DFT results

Q: What does LDA give for orthorhombic SrNi₅As₃ (No. 63) (compare: elements)?
A: The V0 (LDA) is 14.20 Å3/atom and the E_form calculated within the LDA is -0.589 eV per atom.

Q: What does r²SCAN+U with 4 eV on Mn give for the (100) perovskite TmMnO₃ surface (on: anion, u: Mn 4)?
A: The ΔE_H* (anion site) is -1.28 eV.

Q: What does r²SCAN+rVV10 give for tetragonal ZrAsSe (No. 129)?
A: The magnetic moment per atom is 0.00 μ_B/atom.

Q: What does r²SCAN give for a neutral Co vacancy in Ti2Co3Pt3 (Pmmm)?
A: The change in total cell magnetization due to one vacancy is -1.17 Bohr magnetons.

Task: estimate the r²SCAN result for monoclinic IrAg₈Ge₈Si₇P₂₄ (No. 8).
Answer: ΔEf -0.08 eV per atom

Task: estimate the r²SCAN result for tetragonal Pt₅TlSi (No. 123).
Answer: ΔEf -0.38 eV per atom

Task: estimate the r²SCAN result for Co4GaSe8 (F-43m).
Answer: crystallographic density Dx 6.13 g/cm³, decomposition energy ΔEd (compound minus competing phases) 29 meV atom⁻¹, atomization energy per atom 3.61 eV per atom and DOS at the Fermi level 0.72 per eV per atom

Q: What does HSE06 give for trigonal CaAg₂Te₂ (No. 164)?
A: The theoretical bandgap is 1.83 eV.

Q: What does PBEsol give for NiAs-type ScTe?
A: The ΔEf is -1.23 eV per atom.

Q: What does a hydrogen-like model (on r²SCAN's band mass) give for Si replacing P in monoclinic BeGeAsP (No. 9) (remark: a hydrogen-like estimate)?
A: The depth of the defect's deepest level from the nearer band edge is 0.04 eV and the dopant acceptor ionisation energy from the valence-band edge is 0.04 eV.

Q: What does r²SCAN give for a neutral Pt vacancy defect in orthorhombic Ca₃PtZn₂ (No. 62) (Pt-rich limit)?
A: The formation energy is 2.60 eV.

Task: estimate the r²SCAN result for orthorhombic Zr₃TlO (No. 63).
Answer: atomic volume 18.5 Å3/atom

Task: estimate the HSE06 result for cubic Ba₂MgMoO₆ (No. 225).
Answer: theoretical bandgap 3.46 eV
When Ba2MgMoO6 (Fm-3m) is measured, the band gap is 2.7 eV (powder, diffuse reflectance).

Q: What does HSE06 give for Yb3Ga5O12 (Ia-3d)?
A: The atomic volume is 11.3 Å3/atom.

Q: What does r²SCAN+rVV10 give for tetragonal LiGdCuTe₄ (No. 129) (remark: the magnetic order is undecided)?
A: The magnetic moment per atom is 0.00 μ_B/atom.

Q: What does r²SCAN give for cubic MnIn₃₁P₃₂ (No. 215)?
A: The rigidity modulus is 29 GPa and the Young's modulus is 77 GPa.

Q: What does HSE06 give for tetragonal SrZnAsF (No. 129)?
A: The theoretical lowest direct bandgap is 1.50 eV, the crystallographic density Dx is 5.28 g/cm³ and the decomposition energy ΔEd (compound minus competing phases) is -4 meV atom⁻¹.

Task: estimate the r²SCAN result for tetragonal TaFePt₆ (No. 123).
Answer: ΔEf -0.49 eV per atom

Task: estimate the PBEsol result for monoclinic Mn₁₆Rh₁₅GaSi₁₆ (No. 8).
Answer: rigidity modulus 74 GPa and Young's modulus 193 GPa

Task: estimate the r²SCAN+rVV10 result for the (010) orthorhombic KAg₂TaSe₄ surface (No. 40).
Answer: specific surface energy 0.17 J m⁻²

Task: estimate the r²SCAN+rVV10 result for Ag2SiTe2Se (Cmc21).
Answer: crystallographic density Dx 5.74 g/cm³, decomposition energy ΔEd (compound minus competing phases) 69 meV atom⁻¹ and atomization energy per atom 3.26 eV per atom

Task: estimate the r²SCAN+rVV10 result for the (310) monoclinic Au₂TlSb₂ surface (No. 12).
Answer: specific surface energy 0.66 J m⁻²

Q: What does r²SCAN give for cubic MnFeCoNi (No. 216)?
A: The maximum local magnetic moment is 3.61 Bohr magnetons, the μ0M is 2.35 T, the Fermi-level spin polarization magnitude is 48 % and the energy gain of the FM state over the most stable alternative spin configuration is 196 meV per magnetic atom.
As measured, MnFeCoNi (fcc, Fm-3m) has a saturation moment per atom of 0.19 μB (as-cast, not at 0 K).

Task: estimate the the study of adsorption in HSE06+D4 (starting from r²SCAN's structures) result for the (010) orthorhombic NbGaSi surface (No. 63).
Answer: O* adsorption energy ΔE_ads (hybrid DFT, HSE06+D4) -0.23 eV